First-principles data

Compound	Symmetry	Case	Method	Remark	Result	experiment
simple cubic germanium	-	-	DFT (LDA)	-	average DOS within approximately ±0.2 eV of the Fermi level 0.459 states/eV per atom; average band velocity magnitude at E$_F$ 14.31 10⁵ m/s	-
trigonal PbSi$_2$CGe$_2$	P3m1	+0.8% biaxial strain in the (0001) plane	r2SCAN+rVV10	-	average DOS within approximately ±0.2 eV of the Fermi level 0.216 states/eV per atom; E(ε) − E(0) 1.224 meV/atom; average in-plane normal stress (+ tensile, − compressive) 1.445 GPa	-
ZnCNi3	Pm-3m	+2% biaxial strain in the (001) plane	LDA (VWN)	-	average DOS within approximately ±0.2 eV of the Fermi level 0.832 states/eV per atom	-
hcp Ru	P63/mmc	+1% biaxial strain in the (0001) plane	DFT (PBE)	-	average DOS within approximately ±0.2 eV of the Fermi level 0.853 states/eV per atom; average band velocity magnitude at E$_F$ 6.195 10⁵ m/s; E(ε) − E(0) 5.276 meV/atom; average in-plane normal stress (+ tensile, − compressive) 6.095 GPa	-
monoclinic Zn$_2$Ge$_2$Se$_3$Te$_3$	Cm	on the lattice of Zn2Si2Se3Te3	DFT (LDA)	doubtful: this method may have relaxed the cell to another structure than the given one	average DOS within approximately ±0.2 eV of the Fermi level 0.611 states/eV per atom	-
orthorhombic SnCoH$_3$	Cmcm	+3% uniaxial strain along [001]	PBE+D3(BJ)	-	average DOS within approximately ±0.2 eV of the Fermi level 0.394 states/eV per atom; E(ε) − E(0) 2.196 meV/atom; uniaxial stress (+ tensile, − compressive) 2.490 GPa	-
TiCoNi2Al2	Amm2	-1.6% uniaxial strain along [010]	DFT (LDA)	-	average DOS within approximately ±0.2 eV of the Fermi level 0.592 states/eV per atom	-
monoclinic Ti$_4$Si$_3$Ge	P2/m	-	DFT (LDA)	-	average DOS within approximately ±0.2 eV of the Fermi level 0.538 states/eV per atom	-
rhombohedral VGaGe$_2$	R3m	at 1 GPa	DFT (LDA)	-	average DOS within approximately ±0.2 eV of the Fermi level 0.667 states/eV per atom; average band velocity magnitude at E$_F$ 4.419 10⁵ m/s	-
monoclinic MoZr$_2$HfN$_4$	C2/m	-	DFT (PBEsol)	-	average DOS within approximately ±0.2 eV of the Fermi level 0.207 states/eV per atom	-
trigonal Co$_2$RuSi$_6$	P$\bar{3}$m1	at 5 GPa	DFT (LDA)	-	average DOS within approximately ±0.2 eV of the Fermi level 0.356 states/eV per atom	-
MnAu2	I4/mmm	+1.6% biaxial strain in the (001) plane	DFT (PBEsol)	-	average DOS within approximately ±0.2 eV of the Fermi level 0.330 states/eV per atom; average band velocity magnitude at E$_F$ 7.784 10⁵ m/s; spin polarization near E$_F$ -4.23 %; largest local magnetic moment (spin contribution) 3.708 μB; E(ε) − E(0) 3.388 meV/atom; average in-plane normal stress (+ tensile, − compressive) 2.238 GPa	unstrained MnAu2 (I4/mmm): ordered moment 3.5 μB (for Mn)
Ba2CoTaO6	P4/mmm	at 12 GPa	DFT (PBEsol)	-	average DOS within approximately ±0.2 eV of the Fermi level 0.392 states/eV per atom; spin polarization near E$_F$ -67.91 %; largest local magnetic moment (spin contribution) 1.270 μB	-
trigonal VZrHfTe$_6$	P3m1	+3% uniaxial strain along [1-100]	DFT (PBE)	-	average DOS within approximately ±0.2 eV of the Fermi level 0.472 states/eV per atom; spin polarization near E$_F$ 41.20 %; largest local magnetic moment (spin contribution) 1.966 μB	-
BaCaRu2O6	Imm2	on the lattice of BaSrRu2O6	DFT (LDA)	-	average DOS within approximately ±0.2 eV of the Fermi level 0.848 states/eV per atom; spin polarization near E$_F$ 9.54 %; largest local magnetic moment (spin contribution) 0.426 μB	-
Pb5C4Ge	R3m	-	DFT (PBE)	-	average DOS within approximately ±0.2 eV of the Fermi level 0.182 states/eV per atom	-